Calculations on Rb2SiP2 (Ibam) with r2SCAN+rVV10 yield a modulus of elasticity in shear of 11 GPa and a Young's modulus of 28 GPa. With r2SCAN meta-GGA, we obtain for BaLa2PdO5 (#127) a crystal density of 7.10 g/cm³, an energy relative to competing phases of -30 meV/atom and a cohesive energy of 6.02 eV atom⁻¹. Calculations on Pb2Sb2Te4S (#164) (temperature: 600, bands: hse06, doping: 19) with Boltzmann transport at a constant relaxation time (r2SCAN's bands fitted to HSE06's, without spin-orbit coupling) yield a thermopower at 600 K for 10¹⁹ cm⁻³ hole doping within the constant scattering time approximation of 272 μV K⁻¹, a hole inertial (conductivity) effective mass at 600 K for p = 10¹⁹ cm⁻³ of 0.49 mₑ, a Fermi surface complexity factor at a hole concentration of 10¹⁹ cm⁻³ and 600 K of 0.8, a power factor S²σ at optimal hole doping at 600 K for a relaxation time of 10 fs of 8.8 μW/(cm K²), a (S²σ)_max for hole doping along the highest-PF axis (CRTA, τ = 10 fs, T = 600 K) of 21.4 μW/(cm K²) and a best-to-worst-axis S²σ ratio at 600 K, at the hole concentration that maximizes the best-axis S²σ of 1.6. Calculations on wurtz-kesterite Li2ZnSnSe4 with r2SCAN+rVV10 yield a formation enthalpy of -0.93 eV atom⁻¹. Calculations on BaOsSi (#129) with optB86b-vdW yield a magnetic moment of 0.00 μB per atom. In the lab, MgAl2O4 (Fd-3m) shows a linear thermal expansion coefficient of 7.6 10⁻⁶/K (spinel) and a Grüneisen parameter of 1.41 (fcc, high-temperature limit, thermal expansion data). Calculations on normal spinel MgAl2O4 with r2SCAN, quasi-harmonic to first order yield a r2SCAN-calculated average linear thermal expansivity at T = 300 K of 5.7 ppm/K, a r2SCAN average linear TEC in the range 300–1000 K of 7.8 ppm/K, a r2SCAN-calculated mean Grüneisen constant at 300 K of 1.15 and a (∂P/∂T)_V at 300 K (r2SCAN) of 3.32 MPa/K. Calculations on the (100) face of Ba3Y2O6 (#139) with r2SCAN meta-GGA yield a surface energy per unit area of 0.76 J m⁻². Calculations on Ba3MnTa2O9 (#164) with HSE06 hybrid DFT yield a computed minimum direct energy gap of 3.57 eV and a bandgap calculated with spin–orbit coupling (SOC) of 3.39 eV. Calculations on Pm2S3 (#167) with HSE06 hybrid DFT (remark: 4f levels left out) yield a computed minimum direct energy gap of 3.52 eV and a bandgap calculated with spin–orbit coupling (SOC) of 3.32 eV. Calculations on Y6IrO12 (#148) with r2SCAN meta-GGA (remark: without scattering by spins) yield a lattice thermal conductivity along the a axis at 300 K from the Boltzmann transport equation with r2SCAN of 5.06 W/m·K, a lattice thermal conductivity along the b axis at 300 K (BTE, r2SCAN) of 5.06 W/m·K, a lattice thermal conductivity κ_L in the c direction at 300 K from the phonon BTE with the r2SCAN functional of 6.36 W/m·K, an average lattice thermal conductivity κ_L at 300 K without isotope scattering (Boltzmann transport equation, r2SCAN) of 5.49 W/m·K and a lattice thermal conductivity along the most conductive direction at 300 K (BTE, r2SCAN) of 6.36 W/m·K. With r2SCAN+rVV10, we obtain for La3ZnN (#62) a formation enthalpy of -0.82 eV atom⁻¹. With r2SCAN meta-GGA, we obtain for MnCu8 (I4/mmm) a V/N of 11.8 Å³ per atom. Experiment gives La2Si2O7 (P21/c) a density of 4.71 g/cm³ (type G (pseudo-orthorhombic, P21/n), powder, X-ray density). With r2SCAN meta-GGA, we obtain for G-type La2Si2O7 a crystal density of 4.69 g/cm³, an energy relative to competing phases of 5 meV/atom and a cohesive energy of 6.86 eV atom⁻¹. Calculations on PaHfCo2 (#11) with r2SCAN meta-GGA yield a V/N of 16.8 Å³ per atom. With r2SCAN meta-GGA, we obtain for Ag2Mg2TeO6 (#12) a modulus of elasticity in shear of 30 GPa and a Young's modulus of 81 GPa. Calculations on MgBeSn2P4 (#82) with r2SCAN+rVV10 yield a maximum M_2 (longitudinal acoustic mode) of 13.86 10⁻¹⁵ s³/kg, a maximum Brillouin figure of merit n⁷p²/(ρv) of 91.7 10⁻⁹ m² s/kg, an orientation-averaged dn/dp of -5.27 10⁻³ per GPa and a highest photoelastic stress coefficient of 20.4 per TPa. With r2SCAN meta-GGA, we obtain for RuSi2 (#64) a magnetic moment of 0.00 μB per atom. Calculations on Ag2AlBSe4 (#82) with r2SCAN+rVV10 yield a crystal density of 5.49 g/cm³, an energy relative to competing phases of 33 meV/atom and a cohesive energy of 3.81 eV atom⁻¹. With r2SCAN meta-GGA, we obtain for Zr4Zn2N (#227) a modulus of elasticity in shear of 56 GPa and a Young's modulus of 147 GPa. With r2SCAN+rVV10, we obtain for PbCu2HgTe2S2 (#5) a modulus of elasticity in shear of 17 GPa and a Young's modulus of 46 GPa. Calculations on alpha-NiMoO4 (C2/m) with r2SCAN meta-GGA yield a bulk elastic modulus of 142 GPa. As measured, Dy2O3 (Ia-3) has a volume of 15.01 Å³/atom (diffraction). With r2SCAN0, we obtain for monoclinic Dy2O3 a V/N of 13.5 Å³ per atom. Calculations on the (112) face of Li3Cd2In3 (#71) with r2SCAN+rVV10 yield a surface energy per unit area of 0.75 J m⁻². With r2SCAN+rVV10, we obtain for NbS3-HP a modulus of elasticity in shear of 31 GPa and a Young's modulus of 75 GPa. With r2SCAN meta-GGA, we obtain for the (10-11) face of MoP (#187) a surface energy per unit area of 2.11 J m⁻². Calculations on 312 MAX phase Ti3GeC2 with r2SCAN meta-GGA yield a product λ⟨ω²⟩ of EPC constant and mean square phonon frequency in r2SCAN, with any SOC correction of 490 meV² and an ω_log (r2SCAN, with any SOC correction) of 29.9 meV. Calculations on the (113) face of Sc2CoIn8 (#123) (spin-paired calculation) with r2SCAN meta-GGA yield an electron work function of 4.20 eV. Calculations on the (11-2) face of TiNb5 (#12) with r2SCAN meta-GGA yield an electron work function of 4.56 eV. Calculations on MnTeO3 (#62) with r2SCAN+U yield a modulus of elasticity in shear of 45 GPa and a Young's modulus of 114 GPa. With r2SCAN meta-GGA, we obtain for Pt5Ge (C2/m) a crystal density of 18.93 g/cm³, an energy relative to competing phases of 16 meV/atom, a cohesive energy of 5.58 eV atom⁻¹ and a density of states at the Fermi energy of 0.67 per eV per atom. With r2SCAN+rVV10, we obtain for the (10-2) face of SrPt2As2 (#14) an electron work function of 4.55 eV. Calculations on Y5Os2O12 (#12) with r2SCAN meta-GGA yield a V/N of 13.1 Å³ per atom.